{"formula": "NbOS", "case": "sheet, two layers, turned 180°, O over a hollow", "xc": "r²SCAN", "density of states within about 0.2 eV of the Fermi level [states/eV per atom]": 1.190}
{"formula": "ordered Sr0.5Ba0.5ZrO3", "sg": "#123", "xc": "r²SCAN", "volume [Å³/atom]": 14.6}
{"formula": "cubic Laves phase HfNi2", "xc": "optB88-vdW", "remark": "doubtful: it includes the strain energy of another functional's geometry", "formation energy [eV/atom]": -0.49}
{"formula": "IrPt2Cu3", "sg": "#156", "xc": "AM05", "theoretical band gap [eV]": 0.00}
{"formula": "ZrSeTe", "case": "freestanding sheet, 2L, θ = 180°, Se atop Se", "xc": "PBE+D3(BJ)", "lattice constant a [Å]": 3.819, "mean distance to the nearest neighbour [Å]": 2.754, "height between the outermost atoms [Å]": 9.933, "spacing of the two layers' centres [Å]": 6.516}
{"formula": "siderite (FeCO3)", "xc": "WC", "density of states within about 0.4 eV of the Fermi level [states/eV per atom]": 0.626, "spin polarisation near the Fermi level [%]": -99.99, "largest spin moment on one atom [μB]": 3.389, "experiment": "ordered moment = 5 μB (calcite type, for Fe, neutron diffraction)"}
{"formula": "2H-WSe2", "sg": "#194", "xc": "PET-OMat-S+D3(BJ) (machine-learned potential)", "shear modulus (Hill average) [GPa]": 36.82, "Young's modulus (Hill average) [GPa]": 90.75, "elastic constant C11 [GPa]": 189.6, "elastic constant C12 [GPa]": 42.73, "elastic constant C13 [GPa]": 17.70, "elastic constant C33 [GPa]": 59.38, "experiment": "WSe2 (2H, P63/mmc): C33 = 52.1 GPa (few layers, 300 K, Raman spectroscopy with linear chain analysis); WSe2 (P63/mmc): Young's modulus = 258.6 GPa (monolayer)"}
{"formula": "ordered GaP0.5Sb0.5", "sg": "#8", "xc": "GGA-PBEsol", "volume [Å³/atom]": 24.0}
{"formula": "PtRuNi2Si2Ge2", "sg": "#6", "case": "1/1 superlattice", "xc": "PET-OMat-S (machine-learned potential)", "formation energy [eV/atom]": -0.41}
{"formula": "ordered In0.5Ga0.25Al0.25As", "sg": "#115", "xc": "r²SCAN", "density [g/cm³]": 5.095, "mean distance to the nearest neighbour [Å]": 2.515, "lattice constant a [Å]": 4.158, "lattice constant c [Å]": 11.80, "mean distance from As to its 4 nearest neighbours [Å]": 2.551}
{"formula": "MnNi3Al4", "sg": "#123", "xc": "GGA-PBE", "magnetic moment [μB/atom]": 0.24}
{"formula": "matlockite-type BaFBr", "xc": "DFT-LDA", "hole mass (harmonic mean over directions) [m_e]": 1.025}
{"formula": "ordered PdGe0.5Si0.5", "sg": "#31", "xc": "MACE-MPA-0 (machine-learned potential)", "volume [Å³/atom]": 15.5}
{"formula": "MgZnPI", "sg": "#6", "case": "1/1 superlattice", "xc": "GLLB-SC", "electron effective mass [m_e]": 0.26}
{"formula": "CsRbCa2Y2Te6", "sg": "C2/m", "case": "2 + 2 superlattice", "xc": "MACE-MPA-0 (machine-learned potential)", "shear modulus (Hill average) [GPa]": 7.95, "Young's modulus (Hill average) [GPa]": 20.44, "Poisson's ratio (Hill average)": 0.285, "longitudinal speed of sound in a polycrystal [km/s]": 2.503, "transverse speed of sound in a polycrystal [km/s]": 1.373, "elastic Debye temperature [K]": 132.4}
{"formula": "ZrCl4", "sg": "#13", "xc": "PBE+D3(BJ)", "remark": "doubtful: the k-points may have missed a band edge, or a crossing of bands", "electron effective mass [m_e]": 3.12}
{"formula": "NbMo3", "sg": "#123", "xc": "r²SCAN", "formation energy [eV/atom]": -0.07}
{"formula": "Sn", "sg": "#194", "xc": "GGA-PBEsol", "volume [Å³/atom]": 26.3, "experiment": "Sn (I41/amd): volume = 27.05 Å³/atom (diffraction)"}
{"formula": "NaInSe2", "sg": "I-42d", "xc": "GGA-PBEsol", "formation energy [eV/atom]": -0.77}
{"formula": "HfSTe", "sg": "#12", "xc": "r2SCAN+D3(BJ)", "density [g/cm³]": 6.898, "mean distance to the nearest neighbour [Å]": 2.646, "lattice constant a [Å]": 14.35, "lattice constant b [Å]": 3.755, "lattice constant c [Å]": 6.524, "β of the conventional cell [°]": 112.1}
{"formula": "Sb2Te3", "case": "sheet", "xc": "HSE", "theoretical smallest direct gap [eV]": 1.237}
{"formula": "ordered YAl0.5Ga0.5N2", "sg": "#156", "case": "2/2 superlattice", "xc": "GGA-PBEsol", "density [g/cm³]": 4.779, "mean distance to the nearest neighbour [Å]": 1.999, "lattice constant a [Å]": 3.491, "lattice constant c [Å]": 21.77, "mean distance from Ga to its 4 nearest neighbours [Å]": 2.040, "mean distance from Al to its 4 nearest neighbours [Å]": 2.016}
{"formula": "ordered Hf0.5Zr0.5O2", "sg": "#7", "xc": "r²SCAN", "remark": "doubtful: it includes the strain energy of another functional's geometry", "formation energy [eV/atom]": -3.86}
{"formula": "In3As2Sb", "sg": "#156", "xc": "GGA-PBE", "remark": "doubtful: it includes the strain energy of another functional's geometry", "formation energy [eV/atom]": -0.17}
{"formula": "BaAsP", "sg": "#191", "case": "1/1 superlattice", "xc": "GGA-PBE", "volume [Å³/atom]": 27.0}
{"formula": "ordered In0.5Ga0.5S0.5Te0.5", "case": "freestanding sheet, 2L, parallel, top-layer S over bottom-layer Ga", "xc": "PBE+D3(BJ)", "remark": "doubtful", "electron affinity [eV]": 3.71}
{"formula": "MgCdO2", "sg": "P-4m2", "xc": "MACE-MPA-0 (machine-learned potential)", "formation energy [eV/atom]": -1.93}
{"formula": "GaSe", "case": "freestanding sheet, bilayer, 180° twist, Se on top of Ga", "xc": "PBEsol+D3(BJ)", "electron affinity [eV]": 3.83}
{"formula": "ordered Hg0.5Zn0.5Se0.5Te0.25S0.25", "sg": "#156", "case": "2/2 superlattice", "xc": "PET-OMat-S+D3(BJ) (machine-learned potential)", "formation energy [eV/atom]": -0.34}
{"formula": "Cd4Zn2Se3S3", "sg": "#6", "case": "1/1 superlattice", "xc": "PET-OMAD-S (machine-learned potential)", "shear modulus (Hill average) [GPa]": 19.18, "Young's modulus (Hill average) [GPa]": 51.86}
{"formula": "InScSTe2", "case": "sheet", "xc": "PBE+D2", "remark": "doubtful", "electron affinity [eV]": 4.64}
{"formula": "TiCo2Al", "sg": "#123", "xc": "PW91", "density of states within about 0.4 eV of the Fermi level [states/eV per atom]": 0.571, "spin polarisation near the Fermi level [%]": 34.35, "largest spin moment on one atom [μB]": 0.540, "experiment": "TiCo2Al (Fm-3m): ordered moment = 0.35 μB (for Co)"}